DFT results

We ran HSE06+D3 on AsS3F (Pc) and found that its density is 2.486 g/cm3, its avg. NN distance rNN is 1.902 Å, its cell parameter a is 6.005 Å, its b-axis length is 6.576 Å, its cell length c is 7.519 Å and its lattice parameter β (conventional cell) is 121.2 °.
When InGeTe4 (Cmc21) (at 1.5 GPa) is calculated with r2SCAN+rVV10, the density is 6.778 g/cm3, the avg. NN distance rNN is 2.845 Å and the mean distance between the indium site and the 8 closest atoms is 3.246 Å.
When ordered LiMg0.5Cd0.5N (R3m) is calculated with PBEsol, the density is 4.388 g/cm3, the avg. NN distance rNN is 2.170 Å, the cell parameter a is 3.603 Å, the cell length c is 18.04 Å and the mean distance between the cadmium site and the 10 closest atoms is 2.464 Å.
We ran PBEsol on MnCo2Sn (I4/mmm) (remark: not the ground state) and found that its density is 9.471 g/cm3, its avg. NN distance rNN is 2.566 Å, its cell parameter a is 3.951 Å, its cell length c is 6.550 Å and its mean distance between the cobalt site and the 14 closest atoms is 2.732 Å.
We ran r²SCAN on Mg5Y (P6/mmm) and found that its density is 2.340 g/cm3, its avg. NN distance rNN is 3.050 Å, its cell parameter a is 5.929 Å, its cell length c is 4.906 Å and its min. NN distance for Mg is 2.964 Å.
When LaIrGa2 (Cmcm) is calculated with r²SCAN, the density is 9.347 g/cm3, the avg. NN distance rNN is 2.695 Å, the cell parameter a is 4.330 Å, the b-axis length is 18.11 Å, the cell length c is 4.265 Å and the mean distance between the iridium site and the 5 closest atoms is 2.536 Å.
We ran r²SCAN on ordered Sn0.5Ge0.5C2 (P-3m1) and found that its density is 6.062 g/cm3, its avg. NN distance rNN is 1.797 Å, its cell parameter a is 2.699 Å, its cell length c is 20.78 Å and its mean distance between the carbon site and the 4 closest atoms is 1.691 Å.
When MgZrTe2 (P63/mmc) is calculated with r²SCAN, the density is 6.077 g/cm3, the avg. NN distance rNN is 2.928 Å, the cell parameter a is 4.065 Å, the cell length c is 14.16 Å and the mean distance between the tellurium site and the 6 closest atoms is 2.940 Å.
When ordered Mg0.5Zn0.5Se (Pmn21) is calculated with HSE06, the density is 4.166 g/cm3 and the avg. NN distance rNN is 2.494 Å.
We ran HSE06 on Sr2ZnH6 (I4/mmm) and found that its density is 3.846 g/cm3, its avg. NN distance rNN is 2.072 Å, its cell parameter a is 3.924 Å, its cell length c is 13.83 Å and its average distance from the H site to the atoms in its nearest-neighbour shell is 2.465 Å.
When Ge6SiO8 (F-43m) is calculated with HSE06, the density is 4.046 g/cm3, the avg. NN distance rNN is 1.819 Å, the cell parameter a is 9.904 Å and the mean distance between the germanium site and the 2 closest atoms is 1.908 Å.
We ran PBEsol on half-Heusler hafnium nickel tin (F-43m) and found that its density is 10.76 g/cm3, its avg. NN distance rNN is 2.613 Å, its cell parameter a is 6.034 Å and its mean distance between the hafnium site and the 4 closest atoms is 2.613 Å. When HfNiSn (F-43m) is measured, the density is 10.5 g/cm³ (AgAsMg type, powder, X-ray density) and a = 6.076 Å (laboratory powder XRD).
We ran r²SCAN on BaCdCu4O6 (Pmm2) and found that its density is 6.184 g/cm3, its avg. NN distance rNN is 1.984 Å, its cell parameter a is 3.983 Å, its b-axis length is 10.68 Å, its cell length c is 3.788 Å and its mean distance between the barium site and the 6 closest atoms is 2.750 Å.
When Hf2CoIn (P4/mmm) (spins alternating (100) planes) is calculated with PBEsol, the density is 12.19 g/cm3 and the avg. NN distance rNN is 2.769 Å.
We ran r2SCAN+rVV10 on Sn2ZrS3Te3 (P3m1) and found that its density is 5.416 g/cm3, its avg. NN distance rNN is 2.738 Å, its cell parameter a is 3.863 Å, its cell length c is 19.15 Å and its mean distance between the tin site and the 6 closest atoms is 2.766 Å.
We ran PBEsol on CsMnNiCl6 (P312) and found that its density is 3.009 g/cm3, its avg. NN distance rNN is 2.473 Å, its cell parameter a is 6.146 Å, its cell length c is 7.746 Å and its mean distance between the nickel site and the 6 closest atoms is 2.354 Å.
When zinc blende niobium nitride (at 1.5 GPa) is calculated with r²SCAN, the density is 6.668 g/cm3, the avg. NN distance rNN is 2.052 Å and the min. NN distance for Nb is 2.052 Å. Measurements on NbN (δ, cubic, B1 (rock-salt), Fm-3m) at ambient pressure find a density of 8.47 g/cm³ (calculated from X-ray lattice constants).
We ran HSE06 on HgPbZn8Se6Te4 (C2) and found that its density is 5.811 g/cm3, its avg. NN distance rNN is 2.558 Å, its cell parameter a is 5.983 Å, its b-axis length is 30.60 Å, its cell length c is 5.980 Å and its lattice parameter β (conventional cell) is 91.03 °.
We ran PBEsol on AsSeF (P63mc) and found that its density is 4.941 g/cm3, its avg. NN distance rNN is 2.396 Å, its cell parameter a is 3.570 Å, its cell length c is 10.53 Å and its mean distance between the arsenic site and the 3 closest atoms is 2.319 Å.
When MgInSnSb (P4mm) is calculated with PBEsol, the density is 6.295 g/cm3, the avg. NN distance rNN is 3.163 Å, the cell parameter a is 3.263 Å, the cell length c is 9.404 Å and the mean distance between the antimony site and the 12 closest atoms is 3.284 Å.
When Cu2ScIn5P4S4 (I-42m) is calculated with HSE06, the density is 4.387 g/cm3, the avg. NN distance rNN is 2.462 Å, the cell parameter a is 5.753 Å, the cell length c is 22.83 Å and the mean distance between the scandium site and the 4 closest atoms is 2.544 Å.
When MgCuAs (I41md) is calculated with r²SCAN, the density is 5.084 g/cm3, the avg. NN distance rNN is 2.512 Å, the cell parameter a is 3.867 Å, the cell length c is 14.22 Å and the mean distance between the magnesium site and the 12 closest atoms is 3.007 Å.
When PdCu2Sn4 (R-3m) is calculated with r²SCAN, the density is 8.224 g/cm3, the avg. NN distance rNN is 2.675 Å, the cell parameter a is 4.281 Å, the cell length c is 27.03 Å and the mean distance between the palladium site and the 8 closest atoms is 2.734 Å.
We ran PBEsol on La2OsIrSi4 (Amm2) and found that its density is 8.590 g/cm3, its avg. NN distance rNN is 2.580 Å, its cell parameter a is 4.118 Å, its b-axis length is 4.232 Å, its cell length c is 17.14 Å and its mean distance between the iridium site and the 4 closest atoms is 2.395 Å.